Computed values

Formula, Space group, System, experiment, Functional, Remark, Highest zone-center phonon [cm-1]
LaHgHfAs₃, "P2₁/m, No. 11", -, -, DFT-PBEsol, without LO-TO splitting, 218
SbInF₆, "R-3, No. 148", -, -, DFT-r2SCAN, without LO-TO splitting, 540
SrIn5, P6/mmm, +1.12% shear strain between [11-20] and [0001], -, DFT-r2SCAN, without LO-TO splitting, 126
BaPb₂MgO, "P4/mmm, No. 123", -, -, MACE-MPA-0 (machine-learned potential), without LO-TO splitting, 255
LiScNiSi, "F-43m, No. 216", "+2.4% (001) biaxial strain, out-of-plane dimension fixed", -, BLYP, doubtful: the differences between the cells may be largely numerical noise or rounding; without LO-TO splitting, 417
CdSnAsSb, "R3m, No. 160", -, -, DFT-PBEsol, without LO-TO splitting, 221
Sr₃NbSn₂O₉, "P-3m1, No. 164", cell parameters taken from Ba₃NbSn₂O₉, -, DFT-HSE06, without LO-TO splitting, 720
Ba4N2HI, R-3m, -, -, PET-OMat-S (machine-learned potential), without LO-TO splitting, 650
K₂PbSnAs₂, "P3m1, No. 156", -, -, DFT-r2SCAN, without LO-TO splitting, 209
Sr₂AuSb, "Amm2, No. 38", -, -, PET-OMAD-S (machine-learned potential), without LO-TO splitting, 139
rhombohedral KNbO₃, -, (10-10)-plane biaxial strain: +1%, unstrained KNbO3 (R3m): highest zone-centre phonon = 600 cm⁻¹ (A1(TO) frequency), DFT-r2SCAN, without LO-TO splitting, 611
Hf₂MnRh, "P4/mmm, No. 123", +0.8% [110] uniaxial strain, -, SevenNet-l3i5 (machine-learned potential), without LO-TO splitting, 193
MgCd₃S₄, "P-43m, No. 215", (001)-plane biaxial strain: -0.8%, -, DFT-r2SCAN, without LO-TO splitting, 336
ScAgCd2, Fm-3m, on the lattice of ScAgZn2, -, SevenNet-l3i5 (machine-learned potential), without LO-TO splitting, 209
hexagonal MoTe₂, -, pressure: 1 GPa, MoTe2 (P63/mmc) at ambient pressure: highest zone-centre phonon = 290 cm⁻¹ (micro-Raman), r2SCAN+rVV10, without LO-TO splitting, 295
Mg₂Pb₂SnS₅, "R3m, No. 160", pressure: 4 GPa, -, DFT-r2SCAN, without LO-TO splitting, 343